Computed values

crystal & symmetry & system & method & atomic volume [Å³ per atom] & lab value \\
\hline
Cl2F4K2Ti & C2/m, monoclinic & - & DFT-HSE06 & 20.3 & - \\
HfZrAsP & R3m & - & LAK & 19.6 & - \\
C4SiTa2V & P3m1, trigonal & - & MACE-MPA-0 (machine-learned potential) & 12.5 & - \\
Cl6InLi2Na & R3, rhombohedral & under biaxial strain of -0.8% in the (10-10) plane & PET-OMat-S (machine-learned potential) & 22.7 & - \\
Al2Cu3O6Sc & C2/m, monoclinic & - & PET-MAD-S 1.6 (machine-learned potential) & 10.8 & - \\
Ir3Ni2 & C2/m, monoclinic & - & HISS & 12.5 & - \\
MgPbSSe & P-6m2, hexagonal & - & DFT (LDA) & 22.3 & - \\
B33 NiTi & - & under biaxial strain of -0.5% in the (001) plane & DFT-PBEsol & 13.2 & unstrained NiTi (P21/m): volume = 13.64 Å³/atom (diffraction) \\
Sn2O3 & P21/c & - & DFT-r2SCAN & 14.0 & - \\
Hf4AuSnN2 & P-6m2 & - & PET-OMat-S (machine-learned potential) & 16.4 & - \\
Ta4GaZnC2 & P-6m2 & - & DFT-PBEsol & 14.0 & - \\
Li2NaS4Ta & P-42m, tetragonal & - & MACE-MPA-0 (machine-learned potential) & 32.4 & - \\
CoCu2Sc3 & P2/m, monoclinic & - & DFT-r2SCAN & 16.5 & - \\
CdMg3Zn & Imm2, orthorhombic & pressure: 1.5 GPa & DFT-HSE06 & 20.7 & - \\
Nb2Ni & I4/mcm, tetragonal & under biaxial strain of +1.6% in the (100) plane & MACE-MPA-0 (machine-learned potential) & 16.2 & - \\
InIrMgZr & F-43m, cubic & - & DFT-r2SCAN & 17.9 & - \\
Lu2S2Te & Immm & - & DFT-HSE06 & 28.6 & - \\
SbY2Zn & Amm2, orthorhombic & - & PET-OMAD-S (machine-learned potential) & 24.6 & - \\
BiO6SbSr2 & R-3, rhombohedral & - & HISS & 14.5 & - \\
HOY & R-3m, rhombohedral & - & MS0 & 12.6 & - \\
BiLiRb2 & Cmcm, orthorhombic & under biaxial strain of +2% in the (001) plane & vdW-DF-C09 & 40.8 & - \\
I4InLi2Na & P2/m, monoclinic & - & DFT-r2SCAN & 32.9 & - \\
GaNaSe2 & P-3m1, trigonal & - & MS2 & 21.4 & - \\
GaIn2La3 & P-3m1, trigonal & -1.5% strain applied along the [11-20] axis & r2SCAN+D3(BJ) & 28.9 & - \\
Sn3Si2 & Imm2 & -1% uniaxial strain along [010] & DFT-r2SCAN & 28.5 & - \\
AsAuGe & C2, monoclinic & - & r2SCAN+D3(BJ)-ATM & 21.4 & - \\
AgBr6Na2Tl & R3, rhombohedral & - & HISS & 29.7 & - \\
Cl2Li5N & Immm, orthorhombic & - & PET-OMAD-S (machine-learned potential) & 15.0 & - \\
B-Nb2O5 & - & - & MACE-MPA-0 (machine-learned potential) & 12.8 & volume = 11.91 Å³/atom (diffraction) \\
Al3As3Ga2Sb2 & Imm2, orthorhombic & under biaxial strain of -1.5% in the (001) plane & DFT-r2SCAN & 24.9 & - \\
Al2GaInSb4 & P-4m2, tetragonal & pressure: 3 GPa & LAK & 30.6 & - \\
BBiS4Sr & C2/m, monoclinic & - & DFT-r2SCAN & 23.8 & - \\